Crystal; Symmetry; System; Theory; Result; experimental value
tetragonal Zr2N; P42/mnm; -; r2SCAN; E_form -1.38 eV atom⁻¹; -
tetragonal AgSrLiSiS4; I-4; -; r2SCAN; "shear elastic modulus 23 GPa; modulus of elasticity 60 GPa"; -
α-TaBiO4; -; -; HSE06; "calculated smallest direct band-gap energy Eg,dir 4.49 eV; calculated band gap in the presence of spin-orbit coupling 4.18 eV"; "TaBiO4 (P-1): band gap 2.77 eV (powder, UV-visible diffuse reflectance); TaBiO4 (phase not stated): band gap 2.7 eV"
Lu2Ni2Al; Immm; -; r²SCAN+rVV10; E_form -0.58 eV atom⁻¹; -
monoclinic La12Y11AlO48; Cm; -; r2SCAN; "crystal density 5.66 g/cm^3; energy relative to competing phases 69 meV per atom; E_coh 6.33 eV atom⁻¹"; -
Y2MgTe4; R-3m; -; r²SCAN+rVV10; K0 30 GPa; -
monoclinic SiSe2; P21/c; -; r²SCAN+D4; E_form -0.51 eV atom⁻¹; SiSe2 (Ibam): formation enthalpy -180 kJ/mol (298 K, thermochemical tables)
orthorhombic Pd3Co; Pnma; -; r2SCAN; K0 175 GPa; -
Hg7Cd4; P-6m2; -; r2SCAN; "crystal density 11.45 g/cm^3; energy relative to competing phases 16 meV per atom; E_coh 0.67 eV atom⁻¹; total density of states (TDOS) at EF 0.29 per eV per atom"; -
ErAlO3; Pnma; -; r2SCAN; "crystal density 8.05 g/cm^3; energy relative to competing phases -2 meV per atom"; -
CsErZnTe3; Cmcm; -; the study of doping limits (r²SCAN, against HSE06's band edges); "n-type doping limit (E_CBM − EF) 0.37 eV; p-type pinning energy relative to the VBM -0.58 eV"; -
tetragonal Sn2CdMgAs4; I-4; Mn dopant on a Sn site; r²SCAN+rVV10, against HSE06's band edges; "depth of the donor charge transition level from the CBM 0.79 eV; deepest defect transition level, from the nearer of the VBM and CBM 0.41 eV"; -